Computed values

optB86b-vdW predicts that CaIrSn2 in Cmcm, no. 63 has a V/N of 22.1 Å³ per atom. r²SCANh predicts that Dy12Ge5S28 in P1, no. 1 has a high-frequency dielectric constant of 6.58. r²SCANh predicts that CaCdSi2P4 in I-4 has a magnetization M of 0.00 μB per atom. r2SCAN gives Tb2GeSi in Amm2, no. 38 (remark: 4f moments left out) a magnetization M of 0.00 μB per atom. In experiments on Sr2In2O5 (Ima2), the volume is 15.46 Å³/atom (diffraction). PBEsol predicts that brownmillerite Sr2In2O5 in Ima2 has a V/N of 15.4 Å³ per atom. r²SCAN, for the best-conducting or the mean polarisation gives Ho4Mn3RuSi4 in Pm, no. 6 (wavelength: 555, thickness: 200) (remark: above a zero of ε1 at 0.35 eV that is too damped to count) a lowest plasmon energy for the most conductive or the average polarisation of 16.31 eV. Experimentally, Cu3AsSe4 (I-42m) has a formation enthalpy of -157.2 kJ/mol (298 K, EMF). r2SCAN predicts that Cu3AsSe4 in I-42m, no. 121 has a formation energy per atom of -0.20 eV per atom. r²SCAN+rVV10 predicts that Cd2ZnTe2S in Cmc2_1, no. 36 has a phononic thermal conductivity κ_ph parallel to the crystallographic a axis at 300 K from the BTE at the r2SCAN level of 3.19 W/mK, a b-axis lattice thermal conductivity at 300 K from the Boltzmann transport equation with r2SCAN of 3.72 W/mK, a lattice thermal conductivity κ_L in the c direction at 300 K from the phonon BTE with the r2SCAN functional of 3.80 W/mK, a cutoff MFP giving half of the total lattice thermal conductivity at 300 K by the BTE with the r2SCAN meta-GGA of 113.0 nm, an average lattice thermal conductivity κ_L at 300 K without isotope scattering (Boltzmann transport equation, r2SCAN) of 3.63 W/mK and a four-phonon contribution to the total scattering rate of heat-carrying phonons at 300 K (BTE, r2SCAN) of 24.0 %. r2SCAN predicts that K2Zn6O7 in P4_2/mnm, no. 136 has a magnetization M of 0.00 μB per atom. a model fitted to full electron-phonon transport (PBEsol, on bands fitted to HSE06's) gives ZnAl2GeN4 in Pmn2_1, no. 31 (carriers: both) a highest direction-averaged electron power factor (PF), modelled by a fit to full matrix elements of 14 μW/(cm K²) and a maximum p-type power factor (direction-averaged, from a model fitted to full matrix elements) of 15 μW/(cm K²). r2SCAN predicts that stillwellite-type BaBAsO5 (remark: without LO-TO splitting) has a highest-frequency Γ mode without LO–TO splitting of 1119 cm^-1. r2SCAN predicts that barium metavanadate in Pbcn, no. 60 has a ρ_calc of 4.62 g cm⁻³, an energy relative to competing phases of 51 meV per atom and a crystal binding energy relative to isolated atoms of 5.95 eV per atom. Measurements on V2O5 (Pmmn) find a smallest direct gap of 2.3 eV (powder, diffuse reflectance) and a density of 3.357 g/cm³ (rhombic, 291 K). HSE06 predicts that vanadium(V) oxide in Pmmn, no. 59 has a calculated smallest direct band-gap energy E_g,dir of 4.07 eV, a ρ_calc of 3.12 g cm⁻³ and an energy relative to competing phases of -34 meV per atom. r2SCAN gives Mn3FeGe2 in Amm2, no. 38 a shear modulus of elasticity of 52 GPa and a Young's modulus of elasticity of 133 GPa. r2SCAN gives 211 MAX phase Nb2AlC a magnetization M of 0.00 μB per atom. Ziman's formula (on r²SCAN's electron-phonon coupling, with PBEsol's spin-orbit correction) gives Hf2GaSb3 in P-4m2, no. 115 a (1/ρ)(dρ/dT) of the phonon-limited resistivity at 300 K in r2SCAN with any SOC correction of 0.351 % per K. r2SCAN predicts that Mg2GaSbN4 in Pc has a r2SCAN electronic dielectric constant of 5.07. r²SCAN+rVV10 predicts that FeSbS in P2_1/c, no. 14 has a magnetization M of 0.00 μB per atom. r2SCAN gives LaAuO3 in Pbcm, no. 57 a bulk modulus K of 116 GPa. Boltzmann equation in r²SCAN+U, with Zn's mass set to 24.3 predicts that Zn2NiTa2O8 in C2/c, no. 15 (temperature: 300, mass of: Zn, mass: 24.3) (remark: without scattering by spins) has a directionally averaged κ_L at 300 K from the r2SCAN+U phonon BTE with one element's mass altered of 5.14 W/mK, a largest eigenvalue of the κ_l tensor at 300 K (Peierls–Boltzmann equation, r2SCAN+U, mass of one species rescaled) of 6.55 W/mK, a minimum over directions of the lattice thermal conductivity κ_l at 300 K from r2SCAN+U Boltzmann transport with mass substitution on one element of 4.28 W/mK, a ratio of highest to lowest directional lattice thermal conductivity at 300 K from the Boltzmann transport equation with r2SCAN+U and a modified atomic mass for one element of 1.53, an average isotopically pure lattice thermal conductivity at 300 K (BTE, r2SCAN+U, atomic mass of one element modified) of 5.15 W/mK and an a-axis lattice thermal conductivity at 300 K (BTE, r2SCAN+U, atomic mass of one element modified) of 4.28 W/mK. r2SCAN predicts that ZrCuSiAs-type LaZnAsO has a ρ_calc of 6.43 g cm⁻³, an energy relative to competing phases of -130 meV per atom and a crystal binding energy relative to isolated atoms of 4.86 eV per atom. HSE06 gives Mg2InPN4 in Pmn2_1, no. 31 a calculated energy gap of 3.23 eV. r2SCAN gives Sc3P2Te in P6_3/mmc, no. 194 a spectral bandwidth of optical hyperbolicity of 0.44 eV, a chroma C* of 5, a perceptual lightness L* of 65, an a* of -2, a b* color value (+ yellow, − blue) of -5 and a lowest principal plasma energy of 0.46 eV. r2SCAN gives a (103) slab of LaYMn4Si4 in P4/mmm, no. 123 a surface energy per unit area of 1.25 J/m². r2SCAN predicts that Cr2VTe4 in C2/m, no. 12 has a shear modulus of elasticity of 32 GPa and a Young's modulus of elasticity of 80 GPa. BSE on r²SCAN predicts that Ba3Sr3Sb2N2 in P6_3/mmc, no. 194 has a linear dichroism in N K-edge XAS of 0.56 Mb and a redshift of the first nitrogen K-edge peak from the conduction band onset by the Bethe-Salpeter equation of -1.2 eV. rev-vdW-DF2 predicts that CsTmS2 in R-3m, no. 166 (remark: 4f moments left out) has a magnetization M of 0.00 μB per atom. PBE0 gives Ag2ZrTeO6 in R-3, no. 148 a formation energy per atom of -1.48 eV per atom. r2SCAN gives Lu3Mn3Ga2Si in P-62m, no. 189 a shear modulus of elasticity of 62 GPa and a Young's modulus of elasticity of 149 GPa. r2SCAN predicts that a (010) slab of HfAsTe in Immm, no. 71 has a surface energy per unit area of 0.51 J/m². HSE06 gives Cd3Te2S in P3m1, no. 156 a V/N of 31.9 Å³ per atom. r2SCAN predicts that NaBeAs in P6_3/mmc, no. 194 has a magnetization M of 0.00 μB per atom.